Simulation summary

| formula | space group | system | expt. | theory | remark | result |
|---|---|---|---|---|---|---|
| Al2 O6 Sr3 | I4/mmm | - | - | r²SCAN | - | CBM effective mass 0.61 m₀ |
| Ag1 Ga1 Te2 | R3m | - | - | vdW-DF-cx | - | lowest zone-center optical phonon frequency (negative if imaginary) 32.02 cm⁻¹ |
| As4 Ga2 In3 Sb1 | R3m | -1% equibiaxial strain in (0001) | - | GGA-PBEsol | - | volume per atom 26.8 Å³ per atom |
| 10H-ZnS | P63mc | -1.6% biaxial strain in the (0001) plane | unstrained ZnS (F-43m): static permittivity 8.9 (300 K, oscillator fit to infrared reflectivity) | r²SCAN | - | low-frequency dielectric constant 8.3 |
| Al2 Cs2 N2 S1 | C2/m | - | - | GGA-PBEsol | - | Voigt–Reuss–Hill shear modulus 22.27 GPa; Young's modulus (Voigt–Reuss–Hill average) 56.93 GPa; ν_H 0.278; polycrystalline P-wave velocity 4.038 km s⁻¹; S-wave velocity of the polycrystalline material 2.239 km s⁻¹ |
| Sc2RuIr | Fm-3m | - | - | GGA-PBEsol | - | incompressibility 173 GPa |
| Ba1 Ca1 Hf2 O6 | Imm2 | - | - | DFT-LDA | doubtful | directionally averaged hole effective mass (harmonic mean) 2.318 m₀ |
| Sr2AuCu | Fm-3m | - | - | HSE | - | formation enthalpy -0.31 eV per atom |
| Hg1 Rb2 Se1 | Fm-3m | - | - | SevenNet-0 (machine-learned potential) | - | polycrystalline P-wave velocity 2.264 km s⁻¹; S-wave velocity of the polycrystalline material 1.157 km s⁻¹; θ_D from elastic constants 116.4 K |
| B2 Co2 Hf1 | I4/mmm | - | - | PET-OMat-S (machine-learned potential) | - | Voigt–Reuss–Hill shear modulus 159.1 GPa; Young's modulus (Voigt–Reuss–Hill average) 392.7 GPa; C11 404.0 GPa; C12 160.1 GPa; C13 171.1 GPa; C33 405.2 GPa |
| Ba2CdB2O6 | C2/m | +1% uniaxial strain along [010] | - | DFT-LDA | - | E_strain 0.712 meV atom⁻¹; uniaxial stress (tension positive) 1.751 GPa |
| Au1 Ba2 Cu1 | R3m | ε_[1-100] = -1.2%, uniaxial | - | HSEsol | - | volume per atom 37.2 Å³ per atom |